Task: estimate the r2SCAN result for BCoW (#189).
Answer: bulk modulus 334 GPa

Q: What does r2SCAN+U give for NaCrVF6 (P312)?
A: The largest atomic moment is 2.39 μB, the magnetisation is 0.00 T and the lead of parallel spins over the best other order is -10.8 meV per magnetic atom.

Q: What does r2SCAN+rVV10 give for CClLi₅ (#123)?
A: The calculated least direct gap is 0.58 eV.

Q: What does HSE06 give for Hf₂N₂Se (#164)?
A: The calculated least direct gap is 2.83 eV, the density is 10.31 g/cm³ and the energy above competing phases is 16 meV/atom.

Task: estimate the HSEsol result for RbAu (Pm-3m).
Answer: calculated least direct gap 1.67 eV, density 7.00 g/cm³ and energy above competing phases 72 meV/atom
Experimentally, RbAu (Pm-3m) has a density of 6.78 g/cm³ (CsCl type).

Task: estimate the r2SCAN result for Ba₂Gd₅H₁₂ (#139).
Answer: volume 15.8 Å³ per atom

Q: What does r2SCAN+rVV10 give for As₂Cu₄K (#166)?
A: The density is 6.01 g/cm³, the energy above competing phases is -15 meV/atom, the cohesive energy is 3.59 eV/atom and the states at Fermi level is 0.28 per eV per atom.

Q: What does r2SCAN give for NaTl3Cl4 (Pm-3m)?
A: The electronic permittivity by r2SCAN is 3.87.

Task: estimate the r2SCAN+rVV10 result for Br₄FeNa (#19).
Answer: largest atomic moment 3.77 μB, magnetisation 0.00 T and lead of parallel spins over the best other order -11 meV per magnetic atom

Q: What does r2SCAN give for KS₂Sm (#166)?
A: The volume is 27.1 Å³ per atom.
When KS2Sm (R-3m) is measured, the volume is 26.78 Å³/atom (293 K, diffraction).

Task: estimate the PBE0 result for BeMgO₂ (#122).
Answer: calculated band gap 7.27 eV

Q: What does r2SCAN give for Cu₄NaSe₄ (#194)?
A: The volume is 19.4 Å³ per atom.